* La3CuAg [#63]: r2SCAN (remark: metallic, and in good metals electrons carry most of the heat) Pugh's ratio B/G 2.13, longitudinal elastic wave velocity (vl) 3.13 km s⁻¹, shear sound velocity 1.68 km s⁻¹, mean sound velocity vm 1.88 km s⁻¹, Debye temperature θD 183 K, glass limit of κ_lat 0.39 W/(m K)
* AgGaTe2 [#122]: r²SCAN+rVV10 shifted to the HSE06 gap ordinary refractive index at 589 nm 3.73, c-axis refractive index at 589 nm 3.72 [experiment: refractive index = 3.3 (chalcopyrite), refractive index = 3 (infrared refractive index)]
* P [#10]: r²SCAN+rVV10 hole DOS effective mass 1.4 m₀, Nv at 300 K 4.2e+19 cm^-3, energy offset between the first and second valence bands 1.36 eV
* In6AsO12 [R-3]: r2SCAN In 5s orbital occupancy per atom 0.5, mean energy of the filled indium 5s states measured from the Fermi level -4.66 eV, In 5p orbital occupancy per atom 0.7, mean energy of the filled indium 5p states measured from the Fermi level -2.96 eV, As 4s orbital occupancy per atom 0.7, mean energy of the filled arsenic 4s states measured from the Fermi level -8.87 eV
* BaAgZn3 [#42]: r2SCAN elastic modulus c44 15.4 GPa, elastic modulus c55 18.0 GPa, elastic modulus c66 34.4 GPa
* Mg3Pt7 [#12]: r2SCAN unscreened Drude ħω_p 3.92 eV, lowest of the three principal unscreened plasma energies 3.17 eV, energy of the lowest plasmon mode 23.64 eV, localised surface plasmon Q factor (−ε1/ε2) for 633 nm light 0.32, total solar absorptance of an opaque surface 34 %, visible light transmission (VLT) through a 10 nm film 21 %
* Sr2Ca6La [P-6m2]: r2SCAN net spin moment 0.00 μB per atom
* Ca6Co3FeO12 [#5]: r²SCAN+U calculated smallest direct gap 1.49 eV